Simulation summary

We ran WC on SrMg<sub>2</sub>Pb (space group P4/mmm) and found that its density of states within about 0.2 eV of the Fermi level is 0.517 states/eV per atom and its mean Fermi velocity is 6.329 10⁵ m/s.

When ordered Hf<sub>0.5</sub>Ti<sub>0.5</sub>O<sub>2</sub> (space group I-4m2) (+2.4% biaxial strain parallel to (001), zero out-of-plane strain) is calculated with GW (G₀W₀@PBE), the theoretical smallest direct gap is 4.036 eV.

When unstrained EuTe (Fm-3m) is measured, the volume is 35.68 Å³/atom (diffraction). We ran PBEsol on EuTe (space group Fm-3m) (+2% [111] uniaxial strain) and found that its volume is 33 Å³/atom.

We ran PBE on Co3Ag3Sn2 (space group Pmm2) and found that its density of states within about 0.2 eV of the Fermi level is 1.038 states/eV per atom and its spin polarisation near the Fermi level is -65.45 %.

We ran r²SCAN on SnGe3 (space group R3m) (-1% uniaxial strain along [11-20]) and found that its density of states within about 0.2 eV of the Fermi level is 0.034 states/eV per atom, its energy relative to the unstrained cell is 0.945 meV/atom and its uniaxial stress, positive in tension is -1.038 GPa.

We ran AM05 on ScPb<sub>2</sub>SbO<sub>6</sub> (space group Imm2) (under biaxial strain of -2.4% in the (100) plane) (remark: doubtful) and found that its mean electron mass is 0.34 m_e.

When LaPd<sub>2</sub>P<sub>2</sub> (space group I4/mmm) (under biaxial strain of +3.6% in the (001) plane) is calculated with PBEsol, the strain normal to the (001) plane is -3.665 %.

We ran PBE on ThCr2Si2-type BaFe<sub>2</sub>As<sub>2</sub> (uniaxially strained by +3% along [110], zero transverse strain) (remark: doubtful) and found that its mean distance to the nearest neighbour is 2.552 Å, its shortest distance from As to its first shell of neighbours is 2.335 Å and its longest distance from As to its first shell of neighbours is 2.335 Å.

We ran PBEsol on RuNi<sub>3</sub>GeSi<sub>3</sub> (space group R3) (remark: without LO-TO splitting) and found that its top optical phonon is 390 cm-1.

We ran PBEsol on V<sub>2</sub>MnSi (space group Fm-3m) and found that its energy of formation is -0.3 eV/atom.

When ordered Cd<sub>0.5</sub>Hg<sub>0.5</sub>S (space group P-4m2) is calculated with PET-OMat-S (machine-learned potential), the shear modulus (Hill average) is 17.34 GPa, the Young's modulus (Hill average) is 46.74 GPa, the elastic constant C11 is 80.20 GPa, the elastic constant C12 is 28.56 GPa, the elastic constant C13 is 44.64 GPa and the elastic constant C33 is 63.90 GPa.

When spinel ZnIn<sub>2</sub>O<sub>4</sub> (under biaxial strain of -1% in the (001) plane) is calculated with PBE, the theoretical smallest direct gap is 1.192 eV.